scheelite-type KTcO4 (I41/a), -1.6% (001) biaxial strain; rSCAN; volume per atom 16.3 Å³/atom; vs experiment: unstrained KTcO4 (I41/a): volume 16.99 Å³/atom (diffraction)
Hf2Ni2AlAs (I-42d); DFT-PBEsol; volume per atom 16.4 Å³/atom
Sn2BiSbSe2S3 (Cm); PET-OMat-S (machine-learned potential); volume per atom 28.3 Å³/atom
Ge3PO4F3 (P1); SevenNet-l3i5+D3(BJ) (machine-learned potential) (remark: doubtful); volume per atom 15.9 Å³/atom
AsOFCl2 (P21/c); PET-OMat-S+D3(BJ) (machine-learned potential); volume per atom 23.1 Å³/atom
4H-ZnS, +1% (11-20) biaxial strain; Stillinger-Weber (force field); volume per atom 19.9 Å³/atom; vs experiment: unstrained ZnS (4-layer polytype, P63mc): volume 19.81 Å³/atom (diffraction)
Ti3SnN (Cmcm); HISS; volume per atom 14.6 Å³/atom
SnGe4Si7 (P3m1), +1.5% (0001) biaxial strain; DFT (r2SCAN); volume per atom 22.5 Å³/atom
TaNbW6 (Cmmm); hybrid DFT (HSE06); volume per atom 16.2 Å³/atom
Ag2MoTe4 (I-42m); r²SCAN+rVV10; volume per atom 30.8 Å³/atom
Pb5SnZnSe7 (R3m), pressure: 6 GPa; DFT (r2SCAN); volume per atom 25.1 Å³/atom
Ti4IrAu (P4/mmm); DFT-PBEsol; volume per atom 15.7 Å³/atom
Bi2O5 (C2/c); DFT-PBEsol; volume per atom 13.6 Å³/atom
Sc3GaAl4N8 (Cm), +2% (010) biaxial strain; DFT (r2SCAN); volume per atom 12.2 Å³/atom
TaMoCo3Cu (R3m); DFT-PBEsol; volume per atom 12.1 Å³/atom
C18H10Cl2N2O4 (P21/c), at 6 GPa; r²SCAN+rVV10; volume per atom 8.3 Å³/atom; vs experiment: C18H10Cl2N2O4 (P21/c) at ambient pressure: volume 10.73 Å³/atom (300 K, diffraction)